Calculated properties

[PET-OMat-S (machine-learned potential)] Zr2PdSb3 (space group P-4m2) (remark: without LO-TO splitting): ω_max(Γ) = 185 cm^-1
[SOGGA] MoSi2-type TaNi2: mean atomic volume = 13 Å³ per atom; vs measured: volume = 13.23 Å³/atom (diffraction)
[TASK] Zn4SSeTe2 (space group I-42m): electron effective mass m* = 0.19 m0
[rVV10] InGaSe2 (space group P3m1), P = 0.5 GPa: mean atomic volume = 28 Å³ per atom
[r2SCAN meta-GGA] KScS2 (space group P-3m1): ΔE_f = -2.0 eV/atom
[DFT (PBEsol)] ZrAgZn2 (space group Fm-3m): mean atomic volume = 16 Å³ per atom
[HSE06 hybrid DFT] La2PSe (space group P4/mmm): theoretical band gap = 0.0 eV
[r2SCAN meta-GGA] Hf2In2N (space group R-3m): mean atomic volume = 19 Å³ per atom
[evGW0@r2SCAN] In2GeTe (space group I-42d): theoretical band gap = 0.5 eV
[MACE-MPA-0 (machine-learned potential)] Mg2CdZnO4 (space group R3m), [0001] axis strained by +3%, remaining dimensions unchanged: strain energy = 8.197 meV/atom, axial stress under uniaxial loading (tensile positive) = 8.049 GPa
[HISS] chalcopyrite CuAlS2, (110) plane strained biaxially by +3%: mean atomic volume = 19 Å³ per atom; vs measured: unstrained CuAlS2 (I-42d): volume = 18.57 Å³/atom (diffraction)
[HSE06 hybrid DFT] Hf2ZrN (space group Immm), on the lattice of Hf2TiN: theoretical band gap = 0.0 eV
[HSE06 hybrid DFT] In3GaSeS3 (space group Pm), (001) plane strained biaxially by -2%: cell length a = 4.975 Å, b-axis lattice constant = 3.835 Å, unit-cell parameter c = 10.43 Å, crystallographic density D_x = 4.920 g/cm^3, mean nearest-neighbour (NN) spacing = 2.472 Å, minimum first-shell distance around Ga = 2.333 Å
[DFT (PBEsol)] RbKO2 (space group C2/c) (remark: without LO-TO splitting): ω_max(Γ) = 843 cm^-1
[BEEF-vdW] Pd3Pt3Ag2 (space group C2/m): ΔE_f = 0.0 eV/atom
[DFT (PBEsol)] Ag2CdZrS4 (space group I-42m), (100) plane strained biaxially by -1.5% (remark: without LO-TO splitting): ω_max(Γ) = 358 cm^-1
[PET-OMAD-S (machine-learned potential)] hexagonal perovskite BaNiO3, (0001) in-plane biaxial strain of +3%, no out-of-plane cell relaxation: strain energy = 15.25 meV/atom, avg. in-plane stress (+ = tension) = 5.738 GPa
[rVV10] BN (space group Fmm2), strained +3% in shear between [100] and [010]: frequency of the lowest Γ-point optical mode (negative values denote imaginary frequencies) = 749.0 cm^-1
[revTPSS] BaHfAs2 (space group R-3m): mean atomic volume = 26 Å³ per atom
[DFT (PBEsol)] Mg3CaO4 (space group Cmmm): ΔE_f = -2.8 eV/atom
[PET-OMat-S (machine-learned potential)] WRhO4 (space group Cmmm) (remark: doubtful: it relaxed to a cell whose proportions differ from the given one's by over 8%): modulus of rigidity (Hill average) = 91.74 GPa, polycrystalline Young's modulus (Hill) = 242.6 GPa, highest phonon frequency at q = 0 for the cell used in the calculation = 787.9 cm^-1, Poisson's ratio (Voigt–Reuss–Hill average) = 0.322, polycrystalline longitudinal sound velocity = 6.403 km s⁻¹, v_t (polycrystal) = 3.281 km s⁻¹
[r2SCAN meta-GGA] Nb2Re3 (space group C2/m): average of the 8 shortest interatomic distances from the Re site = 2.741 Å
[HSEsol] Sc2YN3 (space group Immm): theoretical E_g (direct) = 1.445 eV
[PET-OMat-S (machine-learned potential)] LaCoAl5 (space group P4/mmm): mean atomic volume = 19 Å³ per atom